An O atom occupying a N lattice site in CHfNNb (P3m1) (1 in 9) was studied in GGA-PBEsol, where its unit-cell parameter a equals 3.096 angstrom, its unit-cell parameter c equals 5.407 angstrom, its average distance from the dopant site to its 6 nearest neighbors equals 2.294 angstrom and its per-atom volume change ΔV/V0 equals 0.096 %.

BiIS(0 1 0) (Pnma) (6.2 Å film) was studied in HSE06@PBE, where its calculated minimum direct energy gap equals 2.403 eV. In experiments on bulk BiIS (Pnma), the smallest direct gap is 1.63 eV (room-temperature photoluminescence peak).

The (110) surface of zinc-blende AlP (F-43m) (3.9 Å film) was studied in PET-OMat-S (machine-learned potential), where its surface energy equals 0.70 J/m².

Within rVV10, a free-standing 2D crystal of STaTe (R3m) (2 layers) is found to have an average DOS within approximately ±0.2 eV of the Fermi level of 0.981 states/eV per atom.